Calculated properties

When CdMg2N2 (P-3m1, #164) is calculated with GW (G₀W₀@PBE), the computed smallest valence-to-conduction band gap at the same k-point is 1.143 eV.
When Mg3CdZn4Te8 (Pm) is calculated with GGA-PBE, the crystallographic density Dx is 4.728 g/cm3, the mean distance to the closest neighbouring atom is 2.722 angstrom, the lattice constant a is 7.779 angstrom, the b is 4.484 angstrom, the c lattice constant is 14.78 angstrom and the ∠(a, c) of the conventional cell is 90.09 deg.
We ran GGA-PBEsol on PbAl2Te4 (I422, #97) and found that its Voigt–Reuss–Hill shear modulus is 16.17 GPa, its Young's modulus (Voigt–Reuss–Hill average) is 41.60 GPa, its C11 is 41.77 GPa, its C12 is 27.56 GPa and its C13 is 19.56 GPa.
When a sheet of HfTiSe2Te2 is calculated with GGA-PBE, the DOS near EF (about ±0.2 eV) is 0.305 states/eV per atom.
We ran r²SCAN on IrAl (Pnma, #62) (cell parameters taken from IrSi) and found that its computed energy band gap is 0.0 eV.
We ran GGA-PBEsol on Ti2VPt (Fm-3m, #225) and found that its C12 is 129.8 GPa, its C44 is 64.05 GPa, its largest single-site spin moment (m_max) is 0.789 Bohr magnetons, its Poisson's ratio (Voigt–Reuss–Hill average) is 0.330, its polycrystalline longitudinal elastic wave velocity vl is 5.351 km s⁻¹ and its S-wave velocity of the polycrystalline material is 2.694 km s⁻¹.
When Mo7Ag (C2/m, #12) (ε_biax = +1% in the (001) plane) is calculated with EAM (force field), the strain energy per atom is 3.760 meV per atom and the average in-plane stress (tensile positive) is 3.729 GPa.
We ran GGA-PBEsol on SnHfO4 (F-43m) and found that its crystallographic density Dx is 3.406 g/cm3, its mean distance to the closest neighbouring atom is 1.923 angstrom, its lattice constant a is 8.898 angstrom and its mean distance between the tin site and the 4 closest atoms is 1.931 angstrom.
When GaScN2 (R3m, #160) is calculated with GGA-PBEsol, the wavenumber of the lowest-lying optical phonon at the Brillouin zone centre (negative if imaginary) is 124.1 cm-1.
When beta-brass (ZnCu) (Pm-3m, #221) is calculated with GGA-PBE, the mean atomic volume is 13 A^3/atom. Experimentally, it has a volume of 12.77 Å³/atom (diffraction).
We ran PET-OMAD-S (machine-learned potential) on WGeSi (I4mm, #107) (ε_biax = +1.5% in the (001) plane) and found that its mean atomic volume is 14 A^3/atom.
When alpha-sodium disulfide (P-62m, #189) is calculated with HSEsol, the computed energy band gap is 1.9 eV.
We ran PET-OMAD-S+D3(BJ) (machine-learned potential) on ScAlO3 (scandium aluminate) (R32, #155) (ε_biax = +1% in the (0001) plane) and found that its strain energy per atom is 2.494 meV per atom and its average in-plane stress (tensile positive) is 4.229 GPa.
We ran DFT-LDA on LiLa4CuO8 (Cmmm) and found that its electron effective mass is 2.88 m0.
When Cu3Pt (Fm-3m, #225) is calculated with r²SCAN, the mean atomic volume is 13 A^3/atom.
When Pb4SSe3 (P4/mmm, #123) (-4.5% uniaxial deformation along [001], cell otherwise fixed) is calculated with r²SCAN (remark: doubtful), the strain energy per atom is 29.46 meV per atom.